Simulation summary

SevenNet-0 (machine-learned potential) run on Cs2GeCl2Br2 (I4/mmm, no. 139) (remark: without LO-TO splitting) finished: maximum zone-center phonon frequency (no LO-TO splitting) = 129 1/cm
PBEsol run on La2InGe3Al4 (Amm2, no. 38) finished: density = 5.692 g/cm^3, ⟨d_NN⟩ = 2.750 Å, a-axis lattice constant = 5.992 Å, unit cell dimension b = 6.010 Å, lattice parameter c = 11.64 Å, average Ge-site bond length (5 nearest neighbors) = 2.628 Å
SevenNet-l3i5 (machine-learned potential) run on Mg2TiZn6 (P6/mmm, no. 191) finished: Voigt–Reuss–Hill shear modulus = 19.97 GPa, E_Hill = 54.49 GPa, elastic stiffness coefficient c11 = 105.3 GPa, elastic stiffness coefficient c12 = 62.96 GPa, elastic stiffness coefficient c13 = 44.94 GPa, elastic stiffness coefficient c33 = 92.43 GPa
LDA run on Cs2InScS4 (P-3m1) finished: cell volume per atom = 24.6 A^3/atom
r²SCAN run on CaAlF6 (Fm-3m, no. 225), uniaxial strain ∥ [111]: +0.75% (remark: without LO-TO splitting) finished: maximum zone-center phonon frequency (no LO-TO splitting) = 599 1/cm
PET-OMAD-S (machine-learned potential) run on ordered Sn0.25Ge0.375Si0.375 (Pm, no. 6) finished: bulk modulus K = 63 GPa
LDA run on Li2LaBiSeS3 (Pm, no. 6) finished: calculated band gap E_g = 1.35 eV
PBEsol run on MgHg2Be2S5 (Imm2) finished: formation energy per atom = -0.72 eV atom⁻¹
SG4 run on Hf2Mo3VC6 (P3m1, no. 156) finished: cell volume per atom = 10.5 A^3/atom
PBEsol run on Al2GeTe (I-42d, no. 122), +1.5% shear deformation between [100] and [001] (remark: doubtful) finished: mean clamped-ion dielectric constant = 11.87, directionally averaged long-wavelength refractive index = 3.446
PBEsol run on PdTl2F6 (Fm-3m, no. 225), uniaxial strain ∥ [110]: -1.5% finished: low-frequency dielectric constant = 15.6
r²SCAN+D3(BJ) run on gallium(III) nitride (R3m, no. 160) finished: cell volume per atom = 11.3 A^3/atom [experiment: GaN (P63mc): volume = 11.52 Å³/atom (diffraction)]
PBEsol run on baddeleyite-type hafnium dioxide, ε = -3.6% along [100], all other strain components zero finished: calculated band gap E_g = 3.95 eV [experiment: unstrained HfO2 (monoclinic, P21/c): band gap = 5.7 eV]
optPBE-vdW run on ordered InAs0.75Sb0.25 (R3m, no. 160) finished: cell volume per atom = 31.7 A^3/atom
PBEsol run on ordered CsBeBr1.5Cl1.5 (P1, no. 1) finished: mean clamped-ion dielectric constant = 2.789, directionally averaged long-wavelength refractive index = 1.670
HISS run on ordered AgFeSe0.5Te1.5 (C2, no. 5) (remark: not the ground state) finished: density of electronic states g(E) within roughly 0.2 eV on either side of the Fermi level = 0.227 states/eV per atom, spin polarization around the Fermi energy = 99.58 %, largest local spin magnetic moment μ_spin = 3.547 Bohr magnetons